{"formula": "LiGeIrO4", "sg": "Imma", "xc": "GGA-PBEsol", "mass density [g/cm^3]": 7.41}
{"formula": "KCuS", "sg": "R32", "xc": "r2SCAN+rVV10", "E_form [eV per atom]": -0.8}
{"formula": "Sc3Pb", "sg": "Pm-3m", "xc": "r²SCAN", "magnetic moment [μ_B/atom]": 0.7}
{"formula": "VClF", "sg": "Pmma", "xc": "r2SCAN+U", "atomic volume [Å3/atom]": 18}
{"formula": "Ag2VO4", "sg": "C2/m", "xc": "r²SCAN", "magnetic moment [μ_B/atom]": 0.0}
{"formula": "CsVOF3", "sg": "P4mm", "xc": "r2SCAN+rVV10", "atomic volume [Å3/atom]": 16, "experiment": "CsVOF3 (Pbam): volume 17.16 Å³/atom (150 K, diffraction)"}
{"formula": "Co3CrO5(OH)3", "sg": "Pm", "xc": "r²SCAN", "magnetic moment [μ_B/atom]": 0.0}
{"formula": "SrZnSb2", "sg": "Pnma", "xc": "r²SCAN", "atomic volume [Å3/atom]": 28, "experiment": "volume 28.08 Å³/atom (diffraction)"}
{"formula": "Ti5Te4", "sg": "I4/m", "xc": "r2SCAN+rVV10", "E_form [eV per atom]": -0.8}
{"formula": "Tl3InTe4", "sg": "I-42m", "xc": "HSE06", "calculated minimum direct band gap [eV]": 1.02}
{"formula": "Ca3MoP3", "sg": "R-3", "xc": "r²SCAN", "mass density [g/cm^3]": 2.88, "decomposition energy (negative if stable) [meV atom⁻¹]": 85, "cohesive energy E_c [eV per atom]": 4.22}
{"formula": "ScCo4Ni", "sg": "F-43m", "xc": "r²SCAN", "largest atomic magnetic moment [Bohr magnetons]": 1.83, "magnetization [T]": 1.07, "magnitude of the spin polarization at the Fermi level [%]": 75, "energy by which FM order is favored over the best competing order [meV per magnetic atom]": 115.6}